Calculated properties

Calculations on α-hexacelsian (BaAl₂Si₂O₈) with r²SCAN+rVV10 yield a volume per atom of 14 A^3/atom. In the lab, BaAl2Si2O8 (P21/c) shows a volume of 14.31 Å³/atom (diffraction).

Calculations on CdSO₄ (space group Cmcm) with DFT-r2SCAN yield a net magnetization of 0.0 μB/atom.

With r²SCAN+U ΔSCF, scaled to measurement, we obtain for Sr₃(BO₃)P (space group P6₃/mmc) an est. first 4f-to-5d transition energy of Ce(III) in absorption of 2.63 eV.

Calculations on Hf(CN2)2 (space group Pbcn) with DFT-HSE06 yield a volume per atom of 16 A^3/atom.

With DFT-HSE06, we obtain for Ba₂Cd₂(PO₄)₂(TeO₃) (space group P2₁/c) a calculated bandgap energy of 5.3 eV.

With DFT-r2SCAN, we obtain for NdAuAl (space group Pnma) a volume per atom of 22 A^3/atom.

Calculations on W₂Be (space group I4/mcm) (face: (3 1 0)) with DFT-r2SCAN yield a surface energy of the most stable (310) termination of 3.42 J m⁻².

With DFT-r2SCAN, we obtain for the neutral indium vacancy in ScRh₄In₃ (space group I4/mmm) (In-rich) a defect formation energy of 1.9 eV.